In₆P₅As (space group C222), under biaxial strain of -1.6% in the (001) plane / r2SCAN / total energy per atom referenced to zero strain: 3.908 meV atom⁻¹ / avg. in-plane stress (+ = tension): -1.522 GPa
MgZn3O4 (space group P3m1) / r2SCAN / formation energy from the elements: -1.94 eV atom⁻¹
Ga₂AlP₃ (space group I4̄m2), under biaxial strain of +1.5% in the (001) plane / PBEsol / min. optical phonon freq. at Γ (imag. as negative): 98.79 cm^-1
GeSi₃ (space group R3m), pressure: 2 GPa / PBEsol / cell volume per atom: 20.3 A^3/atom
InS, sheet, +4.5% uniaxial strain along a shortest lattice vector / WC / total energy per atom referenced to zero strain: 10.39 meV atom⁻¹ / 2D uniaxial stress σ (positive in tension): 2.203 N/m
HfLiGa (space group P6̄m2) / PBE / cell volume per atom: 17.3 A^3/atom
defect chalcopyrite CdGa2Se4 (space group I-4), -3% biaxial strain in the (001) plane / rSCAN / hole eff. mass (directional harmonic avg.): 0.331 m_0
CdI2-type MgI2 (space group P-3m1), -0.8% biaxial strain in the (0001) plane / optB88-vdW (remark: without LO-TO splitting) / maximum zone-center phonon frequency (no LO-TO splitting): 268 cm^-1
CoNi (space group P4/mmm), +0.75% biaxial strain in the (001) plane / LDA / density of states within about 0.2 eV of the Fermi energy: 1.218 states/eV per atom / spin polarisation in the vicinity of the Fermi level: -70.54 % / max. atomic spin moment ms: 1.596 μB [measured: unstrained CoNi (Fm-3m): ordered moment 1.8 μB (for Co, neutron diffraction)]
Hf₂ZrTiO₈ (space group I4̄2m) / MACE-MPA-0 (machine-learned potential) / formation energy from the elements: -3.51 eV atom⁻¹
InSe (indium monoselenide), ultrathin sheet / HSEsol / valence band maximum below the vacuum level: 6.58 eV
Ge₃TiO₈ (space group Cmmm) / PBE (remark: doubtful) / cell volume per atom: 10.4 A^3/atom
K₂SbNbO₆ (space group Pmm2), under biaxial strain of -1% in the (100) plane / PET-OMat-S (machine-learned potential) / cell volume per atom: 13.1 A^3/atom
alpha-cristobalite SiO2 (space group P41212), +1.5% biaxial strain in the (001) plane, other dimensions held / PBEsol / calculated energy band gap: 5.50 eV [measured: unstrained SiO2 (phase not stated): band gap 9.0 eV (300 K)]
6H-silicon carbide, under biaxial strain of +1.6% in the (0001) plane / PBE+D3(BJ) / calculated energy band gap: 1.96 eV [measured: unstrained SiC (6H, P63mc): band gap 3.03 eV (0 K, indirect)]
FeMn₂CSn (space group P4/mmm) / SevenNet-0 (machine-learned potential) / bulk modulus K: 193 GPa
HfPtSe₄, ultrathin sheet / PBE / valence band maximum below the vacuum level: 5.52 eV
marcasite-type RuSb2 (space group Pnnm), -1.5% biaxial strain in the (100) plane / PBEsol / calculated energy band gap: 0.00 eV [measured: unstrained RuSb2 (marcasite, Pnnm): band gap 0.29 eV (single crystal, electrical resistivity)]
MnRuAs (space group P6̄2m), pressure: 3 GPa / LDA / density of states within about 0.2 eV of the Fermi energy: 0.718 states/eV per atom / spin polarisation in the vicinity of the Fermi level: -12.80 % / max. atomic spin moment ms: 3.242 μB
Ge₄SSe₃ (space group Pm) / vdW-DF-C09 / cell volume per atom: 22.2 A^3/atom
Sr2SeSO2 (space group Cc), +2% biaxial strain in the (001) plane / HSE06@PBE / calculated Eg^dir: 2.476 eV
SbTe₂ (space group P3̄m1), fixed NiTe₂ cell / rev-vdW-DF2 / mean distance to the closest neighbouring atom: 2.801 Å / average nearest-neighbor distance at the 6-coordinate Sb site: 2.801 Å
α-aluminum fluoride, pressure: 8 GPa / mBJ / calculated Eg^dir: 11.66 eV [measured: AlF3 (R-3c) at ambient pressure: band gap 11.0 eV (approximate value)]
MgZn₇O₈ (space group P3m1) / LDA / calculated energy band gap: 0.84 eV